First-principles data

r²SCAN gives Bi2CoMnO6 (space group #15) a maximum local spin moment of 3.050 μB.
PBE+U gives Sc2FeNiO6 (space group P21/c) a maximum local spin moment of 4.190 μB.
r2SCAN+rVV10 gives BaFe2O6Ti (space group #146) a maximum local spin moment of 3.933 μB.
HSEsol gives Cr3Hf3N8Nb2 (space group #6) a maximum local spin moment of 2.328 μB.
PW91 gives MnO8SnTa2 (space group #12) a maximum local spin moment of 4.257 μB.
HSE06 predicts that MnNbO8Ta2 (space group #44) (remark: not the ground state) has a maximum local spin moment of 4.015 μB.
r²SCAN gives LaO6RuSc2 (space group #146) (shear strain of +6.75% between the [0001] and [1-100] directions) a maximum local spin moment of 0.619 μB.
HSE06 gives FeCr2O4 (space group Fd-3m) a maximum local spin moment of 3.371 μB.
revPBE gives Cr3N4Zr (space group #65) a maximum local spin moment of 2.687 μB.
PBEsol predicts that MoWZn12 (space group #166) (-1.5% (0001) biaxial strain) has a maximum local spin moment of 0.000 μB.
optB88-vdW gives MgMn6Sn6 (space group #191) a maximum local spin moment of 2.242 μB. Measurements on it find an ordered moment of 2.32 μB (powder, for Mn, 2 K, neutron diffraction).
PBE+U predicts that CdF8Fe2 (space group #97) has a maximum local spin moment of 4.410 μB.